First-principles data

Compound	Space group	Case	measured	Functional	Remark	Result
orthorhombic germanium selenide	-	2D slab, 4L	GeSe (Pnma): band gap 1.26 eV (nanostructure, 4 layers, diffuse reflectance)	PBE0@PBE	-	calculated band gap 2.02 eV
Pt3Se2S4	-	2D slab	-	DFT-PBE	-	ionization energy 6.08 eV
PtNi2Si6(11-20)	No. 164	slab thickness = 5.9 Å	-	DFT-PBE	-	work function 4.92 eV
TaTiSe4	No. 187	neutral interstitial titanium (Ti_{i}), 24-site supercell	-	PBE+D3(BJ)	-	largest shift of a host atom 0.104 Å
GaAl4As5(100)	No. 44	slab thickness = 4.0 Å	-	DFT-PBEsol	-	ionization energy 5.58 eV
SrPbTi2O6	Pmm2	neutral O vacancy (site 1 of 4), 30-atom cell, from the pure elements	-	DFT-PBE	-	defect formation energy 5.57 eV
SnPbSi4Ge6(010)	No. 8	slab thickness = 18.3 Å	-	DFT-PBEsol	-	calculated band gap 0.00 eV
MoCo2B4	Immm	-	-	DFT-PBEsol	-	density of states within about 0.2 eV of the Fermi level 0.261 states/eV per atom
TiTaAl4	No. 38	niobium replacing tantalum (Nb_{Ta}), 1 in every 6 substituted	-	DFT-PBE	-	lattice constant a 3.998 Å; lattice constant b 3.929 Å; lattice constant c 12.27 Å; mean distance from the doped site to its 12 nearest neighbours 2.856 Å; change in volume per atom 0.041 %
CuBiOTe	No. 129	antimony replacing tellurium (Sb_{Te}), 1 in every 8 substituted	-	DFT-PBE	-	lattice constant a 4.046 Å; lattice constant c 9.828 Å; mean distance from the doped site to its 4 nearest neighbours 2.640 Å; change in volume per atom 0.236 %
TiHfCN	R3m	Pb substituting for Hf, 1 in 7	-	PET-MAD-S 1.6 (machine-learned potential)	-	substitution energy 7.80 eV
Tl2BiSbSe4	No. 12	-	-	PET-OMat-S (machine-learned potential)	without LO-TO splitting	top optical phonon 146 cm-1
WMoSTe3	P3m1	neutral Mo vacancy, 24-atom cell, from the pure elements	-	rev-vdW-DF2	-	defect formation energy 2.84 eV
TiPtSi(010)	No. 62	slab thickness = 3.8 Å	-	DFT-PBEsol	-	work function 4.33 eV
Al5P3As2(100)	No. 44	slab thickness = 7.9 Å	-	HSE06@PBE	-	ionization energy 6.06 eV
Ir2PdZnB2	Cc	-	-	rSCAN	-	density of states within about 0.4 eV of the Fermi level 0.261 states/eV per atom
PtCuAl3(11-20)	No. 156	slab thickness = 4.2 Å	-	DFT-PBE	doubtful: it includes the strain energy of another functional's geometry	surface energy 1.20 J/m2
CoPd3	No. 221	-	CoPd3 (phase not stated): ordered moment 2 μB (for Co, neutron diffraction)	SCAN	doubtful: the cells may be in different spin or electronic states, so their differences needn't come from the stated change	density of states within about 0.4 eV of the Fermi level 1.346 states/eV per atom; spin polarisation near the Fermi level -71.17 %; largest spin moment on one atom 2.253 μB
tin disulfide (SnS2)	No. 205	(110) facet, slab thickness = 4.5 Å	SnS2 (P-3m1): electron affinity 4.16 eV (single crystal, 300 K, slight surface contamination, possible band bending, XPS and IPES)	DFT-PBE	-	electron affinity 4.40 eV
GaAlN2(11-20)	No. 156	slab thickness = 7.9 Å	-	DFT-r2SCAN	-	electron affinity 3.27 eV
NiSO	R3m	-	-	rev-vdW-DF2	-	lattice constant a 3.071 Å; density 4.463 g/cm³; mean distance to the nearest neighbour 2.053 Å; mean spacing of the layers 4.864 Å
Sn6Ge8Si3C3	No. 6	-	-	DFT-PBEsol	-	density 5.376 g/cm³; mean distance to the nearest neighbour 2.295 Å; lattice constant a 6.822 Å; lattice constant b 3.944 Å; lattice constant c 16.39 Å; β of the conventional cell 97.92 °
Mg3Ru2(001)	No. 213	slab thickness = 5.2 Å	-	DFT-PBE	-	work function 3.39 eV
Y2ClF	-	2D slab	-	DFT-PBEsol	-	work function 3.93 eV
Li8CeO6	No. 148	neutral lithium-site vacancy (V_{Li}) (3-fold site), 30-site supercell	-	DFT-r2SCAN	-	net spin moment of the cell 1 μB; largest spin moment on one atom 0.121 μB
face-centered cubic rhodium(001)	-	slab thickness = 7.7 Å	-	MACE-MPA-0 (machine-learned potential)	-	surface energy 2.33 J/m2
hcp lead(0001)	-	slab thickness = 17.5 Å	-	LDA (VWN)	-	density of states within about 0.2 eV of the Fermi level 0.508 states/eV per atom
WMoN2	No. 156	oxygen replacing nitrogen (O_{N}) (site 4 of 4), dopant: O, 6.25%	-	DFT-r2SCAN	-	density of states within about 0.4 eV of the Fermi level 0.395 states/eV per atom
Hf2ZrTi2S10	No. 5	2D slab, 1-layer slab	-	PBE+D3(BJ)	doubtful	mean electron mass 0.51 m_e
YCu2Ge2(100)	No. 139	slab thickness = 8.0 Å	-	DFT-PBE	-	density of states within about 0.2 eV of the Fermi level 0.489 states/eV per atom
HfZrSn2O8	I-4	-	-	DFT-PBE	-	energy of formation -2.49 eV/atom
chalcopyrite magnesium silicon nitride(110)	-	slab thickness = 8.1 Å	MgSiN2 (Pna21): smallest direct gap 6.35 eV (film, optical transmittance)	DFT-PBEsol	-	calculated smallest direct gap 2.669 eV